## tetragonal AgIn2AsS2 (#119), under 4 GPa
hybrid DFT (HSE06) results
calculated lowest direct band-gap energy E_dir: 0.926 eV

## rhombohedral Ta2W3Mo2 (#166)
DFT (r2SCAN) results
near-Fermi-level density of states (DOS, window half-width ≈ 0.2 eV): 0.383 states/eV per atom

## monoclinic GaB3P4 (#8)
DFT-PBEsol results
remark: doubtful
ε_∞ (isotropic average): 10.29
n_avg (long-wavelength limit, mean over directions): 3.208

## InSn (Pm-3m)
hybrid DFT (HSE06) results
V/N: 27 A^3/atom

## MgLu3N (Pm-3m)
hybrid DFT (HSE06) results
calculated energy band gap: 0.0 eV

## orthorhombic ordered MoSi0.5Ge0.5 (#65)
DFT-PBEsol results
ΔH_f: 0.0 eV per atom

## orthorhombic MoAlO4 (#65), cell parameters taken from MoInO4
DFT (r2SCAN) results
remark: doubtful: differences from other cells or methods may come from unequal k-meshes, smearings or other settings
maximum site-projected spin moment: 0.707 μ_B

## trigonal Sc6Sn2N (#164)
DFT (r2SCAN) results
ΔH_f: -0.9 eV per atom

## monoclinic Ni2GeO6 (#12)
DFT-PBEsol results
remark: doubtful: it includes the strain energy of another functional's geometry
ΔH_f: -1.0 eV per atom

## 10H-SiC (P3m1), +0.5% biaxial strain in the (10-10) plane
hybrid DFT (HSE06) results
calculated lowest direct band-gap energy E_dir: 4.107 eV
experimental value: unstrained SiC (cubic, F-43m): smallest direct gap 6.0 eV (300 K)

## tetragonal SrCa2AgN (#123)
PET-OMAD-S (machine-learned potential) results
softest optical mode frequency at q = 0 (negative if unstable): 61.68 cm⁻¹

## rhombohedral ordered In0.5Ga0.5AlO3 (#160)
RS-DDH results
calculated energy band gap: 5.1 eV

## rhombohedral Na2SrSnCl6 (#146)
hybrid DFT (HSE06) results
V/N: 29 A^3/atom

## BaCuSn3 (I4mm), -1% biaxial strain in the (100) plane
optB88-vdW results
V/N: 28 A^3/atom

## trigonal SrZn2P2 (#164)
DFT (r2SCAN) results
calculated density: 4.539 g/cm^3
mean nearest-neighbour (NN) spacing: 2.572 angstrom
unit-cell edge length a: 4.081 angstrom
lattice parameter c: 7.110 angstrom
average distance from the P site to its 4 nearest neighbors: 2.466 angstrom
experimental value: a = 4.1 Å (powder, Guinier X-ray diffraction)

## tetragonal Cs2SbOCl5 (#107)
DFT (LDA) results
remark: doubtful: it includes the strain energy of another functional's geometry
ΔH_f: -1.5 eV per atom

## rhombohedral Ta2CoAl3 (#166)
MACE-MPA-0 (machine-learned potential) results
softest optical mode frequency at q = 0 (negative if unstable): 95.55 cm⁻¹

## CSi5 (C2/m)
DFT (r2SCAN) results
V/N: 17 A^3/atom

## monoclinic Sr2CN2BrI (#8)
hybrid DFT (HSE06) results
calculated lowest direct band-gap energy E_dir: 5.376 eV

## CuSiO3 (Pmma)
r²SCAN+rVV10 results
remark: not the ground state
V/N: 11 A^3/atom
experimental value: CuSiO3 (R-3): volume 15.50 Å³/atom (diffraction)

## CaO
MACE-MPA-0 (machine-learned potential) results
V/N: 14 A^3/atom
experimental value: volume 13.94 Å³/atom (298 K, diffraction)

## CuAg3Si2Se6 (P1), at 0.5 GPa
PET-MAD-S 1.6 (machine-learned potential) results
remark: without LO-TO splitting
highest optical phonon frequency at Γ: 456 cm⁻¹

## trigonal HfPb2O6 (#162)
r²SCANh results
calculated lowest direct band-gap energy E_dir: 2.349 eV

## CaAl2Bi2 (R-3m)
rSCAN results
V/N: 30 A^3/atom